crystal	symmetry	system	theory	remark	electron affinity [eV]	experiment
Ge(001) surface	No. 96	8.8 Å film, hydrogen-capped	DFT (PBEsol)	-	3.75	-
ordered W0.25Mo0.75S2	No. 8	2D form, 2 layers	hybrid DFT (HSE06)	doubtful	3.89	-
rock-salt LaAs(001) surface	No. 225	12.2 Å film	DFT (r2SCAN)	-	3.70	-
BaSrCuO2Br(11-20) surface	No. 160	8.2 Å film	DFT (LDA)	-	1.78	-
rhombohedral Bi(11-20) surface	-	6.9 Å film	DFT (PBEsol)	-	4.12	-
AlN	No. 187	2D form, 2 layers	HSE06@PBE	doubtful	2.77	AlN (wurtzite, P63mc): electron affinity = 1.9 eV (298 K)
Ge2Si	C2/c	(001) surface, 12.9 Å film, hydrogen-capped	DFT (PBEsol)	-	3.72	-
CdBiS2Br(110) surface	No. 12	7.8 Å film	DFT (r2SCAN)	-	4.15	-
BN	F-43m	(110) surface, 6.4 Å film	DFT (PBEsol)	-	4.44	BN (cubic, F-43m): electron affinity = -0.3 eV
SnPtSe4	No. 12	2D form, 3 layers	DFT (PBE)	-	4.88	-
ordered Mg0.5Zn0.5Te(11-20) surface	No. 156	8.8 Å film	DFT (PBEsol)	-	3.38	-
AgLiCl2	R-3m	(10-10) surface, 7.5 Å film	DFT (PBEsol)	-	4.13	-
In3PAs2(010) surface	No. 44	19.0 Å film	DFT (PBEsol)	-	4.30	-
orthorhombic ZnGeN2(100) surface	-	10.9 Å film	DFT (PBE)	-	4.02	-
CdZnSSe(11-20) surface	No. 156	6.2 Å film	PW91	-	4.01	-
GeCSi6(010) surface	No. 8	3.7 Å film	DFT (r2SCAN)	-	4.39	-
Ga2AlP3(100) surface	No. 119	7.7 Å film	PBE+D3	-	4.24	-
Zn6As3BrCl2(10-10) surface	No. 157	18.5 Å film	DFT (r2SCAN)	-	4.16	-
Sb3GaSe4Te2	No. 8	2D form, 2 layers	DFT (LDA)	doubtful	4.72	-
SrCuSb(11-20) surface	No. 194	8.9 Å film	WC	-	2.54	-
SnSiC2	R3m	(11-20) surface, 5.0 Å film	HSE06@PBE	-	4.41	-
chalcopyrite MgSiAs2	I-42d	(110) surface, 10.5 Å film	DFT (LDA)	-	4.48	-
SnSi2Ge3	I-4m2	(100) surface, 6.1 Å film, hydrogen-capped	DFT (PBEsol)	-	3.48	-
Ga3AsSb2(010) surface	No. 44	12.9 Å film	PBE+D3(BJ)	-	4.23	-
CaPbB4C4(100) surface	No. 97	8.1 Å film	HSE06@PBE	-	3.85	-
In2AlP3(11-20) surface	No. 156	4.1 Å film	HSE06@PBE	-	3.40	-
ordered In0.5Ga0.5N(100) surface	No. 31	10.0 Å film	DFT (PBEsol)	-	4.68	-
Ga2NP(11-20) surface	No. 156	5.3 Å film	DFT (PBE)	-	4.31	-
2H-WTe2	No. 194	2D form, 2 layers	revTPSS	-	3.67	-
BiSb3Te6	-	2D form	HSE06@PBE	-	4.05	-
rock-salt NaBr(001) surface	No. 225	8.9 Å film	HSE06@PBE	-	1.80	NaBr (Fm-3m): electron affinity = 0.4 eV (experimental parameter quoted from the review by Poole et al.)
Sb4Se3Te3	Pm	sheet, 2 layers	hybrid DFT (HSE06)	doubtful	3.83	-